DFT results

When cubic MoCo2Si (Fm-3m) (fixed CrCo2Si cell) is calculated with DFT (PBEsol), the average distance from each atom to its closest neighbor is 2.416 angstrom and the Mo-site bond length averaged over the 8 nearest neighbours is 2.416 angstrom.

When orthorhombic CoPd (Cmmm) is calculated with DFT (PBE), the total magnetic moment per atom is 1.1 μB/atom. In experiments on CoPd (phase not stated), the saturation moment per atom is 1.16 μB.

When B2 LaMg (Pm-3m) is calculated with DFT-LDA (remark: without LO-TO splitting), the highest phonon wavenumber at q = 0 (without LO–TO splitting) is 208 cm-1.

We ran PW91 on a sheet of InTeI and found that its ionization potential (IP) is 6.2 eV.

We ran MACE-MPA-0 (machine-learned potential) on monoclinic Y2TaNbO8 (C2) and found that its bulk elastic modulus is 141 GPa.

We ran DFT (PBE) on orthorhombic NiSiSb (Pbca) and found that its total magnetic moment per atom is 0.0 μB/atom.

When cubic silicon diselenide (Pa-3) is calculated with PBEsol+D3, the ΔH_f is -0.1 eV per atom. Experiment gives SiSe2 (Ibam) a formation enthalpy of -180 kJ/mol (298 K, thermochemical tables).

We ran DFT-LDA on rhombohedral Li2TaNbO6 (R3) (6 GPa) (remark: doubtful: the result may have an error that comes from the set-up or the analysis) and found that its electron effective mass is 1.35 mₑ.

When tetragonal ordered HgSe0.5Te0.5 (P-4m2) (-4.5% axial strain in the [001] direction) is calculated with DFT (PBE), the unit-cell parameter a is 4.660 angstrom, the length of lattice vector c is 6.148 angstrom, the volumetric mass density is 7.559 g cm⁻³, the average distance from each atom to its closest neighbor is 2.767 angstrom, the min. Hg–1NN distance is 2.742 angstrom and the maximum first-shell bond length around mercury is 2.842 angstrom.

When monoclinic ordered PtGe0.25Si0.75 (P2_1/m) (10 GPa) is calculated with DFT (PBE), the mean atomic volume is 14 Å³/atom.

We ran r2SCAN meta-GGA on trigonal BaSr2Ti3O9 (P-3m1) (+2.25% isotropic strain within the (0001) plane) and found that its mean atomic volume is 13 Å³/atom.

When a sheet of WMoSe4 (+1.5% uniaxial strain in its plane, at right angles to a shortest lattice vector) is calculated with SCAN, the E_vac − E_CBM is 3.9 eV.

We ran GW (G0W0@PBE) on GeSi5 (P3m1) and found that its calculated energy band gap is 1.0 eV.

When cubic SrTiO3 (Pm-3m) is calculated with DFT (PBEsol), the ΔH_f is -3.2 eV per atom. Experimentally, it has a formation enthalpy of -398.9 kcal/mol.

We ran SevenNet-l3i5 (machine-learned potential) on monoclinic Sc2CoNbO6 (C2/m) and found that its min. optical phonon freq. at Γ (imag. as negative) is 25.00 cm-1.

We ran PBE+D3(BJ) on hexagonal SrAu2 (P6/mmm) (-0.5% isotropic strain within the (0001) plane) (remark: without LO-TO splitting) and found that its highest phonon wavenumber at q = 0 (without LO–TO splitting) is 132 cm-1.